{"formula": "hexagonal Cu3Pd3Sn2", "sg": "P-6m2", "case": "on the lattice of Ni3Cu3Sn2", "xc": "GGA-PBEsol", "phonon-limited resistivity at 300 K [μΩ cm]": 7}
{"formula": "fcc Hf", "xc": "GGA-PBEsol", "phonon-limited resistivity at 300 K [μΩ cm]": 28, "experiment": "Hf (hcp, P63/mmc): resistivity 30 μΩ cm (273 K)"}
{"formula": "Zr4CN3", "sg": "Pm-3m", "case": "on the lattice of Ti4CN3", "xc": "GGA-PBEsol", "phonon-limited resistivity at 300 K [μΩ cm]": 6}
{"formula": "HfZr2C2N", "sg": "P3m1", "xc": "GGA-PBEsol", "phonon-limited resistivity at 300 K [μΩ cm]": 11}
{"formula": "L12 ScPt3", "sg": "Pm-3m", "xc": "GGA-PBEsol", "phonon-limited resistivity at 300 K [μΩ cm]": 15}
{"formula": "rock-salt HfN", "sg": "Fm-3m", "xc": "r²SCAN", "phonon-limited resistivity at 300 K [μΩ cm]": 16, "experiment": "resistivity 33 μΩ cm (cubic, 298 K)"}
{"formula": "cubic Ag", "sg": "Fm-3m", "case": "-1.5% biaxial strain in the (001) plane", "xc": "GGA-PBEsol", "phonon-limited resistivity at 300 K [μΩ cm]": 2, "experiment": "unstrained Ag (Fm-3m): resistivity 1.59 μΩ cm (DC)"}
{"formula": "trigonal CPZr2", "sg": "P-3m1", "xc": "GGA-PBEsol", "phonon-limited resistivity at 300 K [μΩ cm]": 87}
{"formula": "C15 Mo2Zr", "case": "+2.4% biaxial strain in the (001) plane, other dimensions held", "xc": "GGA-PBEsol", "phonon-limited resistivity at 300 K [μΩ cm]": 15}
{"formula": "L12 LaPd3", "case": "-3.6% biaxial strain in the (001) plane, other dimensions held", "xc": "GGA-PBEsol", "phonon-limited resistivity at 300 K [μΩ cm]": 6}
{"formula": "Cr3Si-type PtV3", "xc": "r²SCAN", "remark": "doubtful", "phonon-limited resistivity at 300 K [μΩ cm]": 171}
{"formula": "fcc Ca", "case": "+1% biaxial strain in the (111) plane", "xc": "GGA-PBEsol", "phonon-limited resistivity at 300 K [μΩ cm]": 9, "experiment": "unstrained Ca (Fm-3m): resistivity 3.42 μΩ cm (under normal conditions)"}
{"formula": "TaTiC2", "sg": "P4/mmm", "case": "1 + 1 superlattice", "xc": "GGA-PBEsol", "phonon-limited resistivity at 300 K [μΩ cm]": 14}
{"formula": "shandite-type Ni3S2Sn2", "xc": "GGA-PBEsol", "phonon-limited resistivity at 300 K [μΩ cm]": 43, "experiment": "resistivity 40 μΩ cm (polycrystal, 98% dense, 300 K, Linseis LSR3-800)"}
{"formula": "rhombohedral Al2Ta3Ti3", "sg": "R32", "xc": "GGA-PBEsol", "remark": "doubtful", "phonon-limited resistivity at 300 K [μΩ cm]": 134}
{"formula": "anti-CdI2-type CTa2", "case": "-2.4% biaxial strain in the (0001) plane", "xc": "GGA-PBEsol", "phonon-limited resistivity at 300 K [μΩ cm]": 14, "experiment": "unstrained CTa2 (P-3m1): resistivity 49 μΩ cm (293 K)"}
{"formula": "CaF2-type NiSi2", "case": "-1.5% uniaxial strain along [001]", "xc": "GGA-PBEsol", "phonon-limited resistivity at 300 K [μΩ cm]": 11, "experiment": "unstrained NiSi2 (Fm-3m): resistivity 50 μΩ cm (approximate value, silicide formed at 750 C)"}
{"formula": "rock-salt ZrC", "sg": "Fm-3m", "case": "+3.38% shear strain between [110] and [001]", "xc": "GGA-PBEsol", "phonon-limited resistivity at 300 K [μΩ cm]": 16, "experiment": "unstrained ZrC (Fm-3m): resistivity 42 μΩ cm (298 K)"}
{"formula": "hexagonal Lu", "sg": "P63/mmc", "xc": "r²SCAN", "phonon-limited resistivity at 300 K [μΩ cm]": 52, "experiment": "resistivity 58.2 μΩ cm (polycrystal, 295 K, handbook value)"}
{"formula": "cubic AuGa2", "sg": "Fm-3m", "case": "at 10 GPa", "xc": "r²SCAN", "phonon-limited resistivity at 300 K [μΩ cm]": 11, "experiment": "AuGa2 (Fm-3m) at ambient pressure: resistivity 12.9 μΩ cm (293 K, quoted from Jan and Pearson)"}
{"formula": "B2 RuZr", "sg": "Pm-3m", "case": "at 8 GPa", "xc": "r²SCAN", "phonon-limited resistivity at 300 K [μΩ cm]": 6}
{"formula": "Nb2C", "sg": "P-3m1", "xc": "GGA-PBEsol", "phonon-limited resistivity at 300 K [μΩ cm]": 35, "experiment": "Nb2C (hcp, P63/mmc): resistivity 65 μΩ cm (298 K)"}
{"formula": "face-centered cubic Pt", "xc": "GGA-PBEsol", "phonon-limited resistivity at 300 K [μΩ cm]": 8, "experiment": "resistivity 10.6 μΩ cm (bulk)"}
{"formula": "AlB2-type B2V", "sg": "P6/mmm", "case": "+1.5% uniaxial strain along [11-20], other dimensions held", "xc": "GGA-PBEsol", "phonon-limited resistivity at 300 K [μΩ cm]": 8, "experiment": "unstrained B2V (P6/mmm): resistivity 16 μΩ cm"}
{"formula": "B2 ScCd", "sg": "Pm-3m", "xc": "r²SCAN", "phonon-limited resistivity at 300 K [μΩ cm]": 19}
{"formula": "γ-AlTi", "case": "+2% uniaxial strain along [110]", "xc": "GGA-PBEsol", "phonon-limited resistivity at 300 K [μΩ cm]": 20, "experiment": "unstrained AlTi (phase not stated): resistivity 48.5 μΩ cm (fused sample)"}
{"formula": "cubic MoW7", "sg": "Pm-3", "xc": "GGA-PBEsol", "phonon-limited resistivity at 300 K [μΩ cm]": 14}
{"formula": "NiB", "sg": "Cmcm", "case": "-1.6% biaxial strain in the (100) plane", "xc": "GGA-PBEsol", "phonon-limited resistivity at 300 K [μΩ cm]": 9, "experiment": "unstrained NiB (Cmcm): resistivity 50 μΩ cm (295 K)"}
{"formula": "HfNbC2", "sg": "P4/mmm", "case": "on the lattice of TaNbC2", "xc": "GGA-PBEsol", "phonon-limited resistivity at 300 K [μΩ cm]": 14}
{"formula": "hexagonal NiSb", "xc": "r²SCAN", "phonon-limited resistivity at 300 K [μΩ cm]": 8}
{"formula": "hexagonal Au2InSn", "sg": "P-6m2", "case": "on the lattice of Au2AgSn", "xc": "r²SCAN", "phonon-limited resistivity at 300 K [μΩ cm]": 11}
{"formula": "cubic TaW7", "sg": "Pm-3", "xc": "r²SCAN", "phonon-limited resistivity at 300 K [μΩ cm]": 22}